compound  space group  system  observed  functional  remark  result
AgGd<sub>2</sub>Zn  P4/mmm, #123  -  -  hybrid DFT (HSE06)  -  magnetic moment 3.83 μB/atom
AuCaP  P6<sub>3</sub>/mmc, #194  -  volume = 20.47 Å³/atom (diffraction)  TM  -  volume 20.3 Å³/atom
wurtzite gallium monophosphide  P6<sub>3</sub>mc, #186  -  GaP (P63mc): band gap = 2.19 eV (nanostructure, film, 10 K, photoluminescence excitation)  hybrid DFT (HSE06)  -  computed band gap 2.18 eV
Ca<sub>2</sub>CuFeO<sub>4</sub>  C2/m, #12  at p = 4.5 GPa  -  DFT-PBEsol  -  largest spin moment on one atom 2.412 μB
MnPtO4  C2/m  -  -  PBEsol+DMFT  -  largest lasting moment of a d shell in the paramagnet 3.000 μB; largest instantaneous moment of a d shell 3.190 μB
Cl<sub>3</sub>Ge  R-3, #148  at p = 4 GPa  -  mBEEF  -  onset of strong absorption (10 per μm) 4.219 eV; reflectance at 589 nm 10.16 %; refractive index at 589 nm 1.936; extinction coefficient at 589 nm 0.000; refractive index at 193 nm 2.212; extinction coefficient at 193 nm 0.977
corundum-type V2O3  R-3c  -  volume = 9.91 Å³/atom (diffraction)  DFT-PBEsol  doubtful  volume 9.4 Å³/atom
Ca4Hf3TiO11  Pm  on the lattice of Sr4Hf3TiO11  -  DFT (r2SCAN)  -  mean distance to the nearest neighbour 2.111 Å; mean distance from the Ca site to its first shell of neighbours 2.459 Å
K2AgAuTe2  P-6m2  -  -  MACE-MPA-0 (machine-learned potential)  -  lowest optical phonon at the zone centre (negative if imaginary) 24.52 cm⁻¹
caesium hexachlorotantalate (CsTaCl<sub>6</sub>)  F-43m, #216  -  -  SCAN  -  volume 33.3 Å³/atom
Ru2Co8In5Ga  I4/mmm  -  -  PBEsol+SOC  -  magnetic moment 0.60 μB/atom
AsGa<sub>4</sub>In<sub>3</sub>Sb<sub>6</sub>  Cm, #8  -  -  DFT (r2SCAN)  -  density 5.560 g/cm³; mean distance to the nearest neighbour 2.655 Å; lattice constant a 19.25 Å; lattice constant b 4.420 Å; lattice constant c 10.82 Å; β of the conventional cell 112.0 °
CdPb<sub>4</sub>Se<sub>5</sub>  Immm, #71  -  -  hybrid DFT (HSE06)  -  volume 28.1 Å³/atom
CdMgTiSe4  I-4  -  -  SG4  -  electron effective mass 0.61 m_e
Cl<sub>6</sub>CuNiRb<sub>2</sub>  P-3m1, #164  -  -  r2SCAN+rVV10  -  magnetic moment 0.30 μB/atom
Ge3Si6C5  R3m  at 1 GPa  -  GFN1-xTB (tight binding)  doubtful: it relaxed to a cell whose proportions differ from the given one's by over 8%  density of states within about 0.4 eV of the Fermi level 0.294 states/eV per atom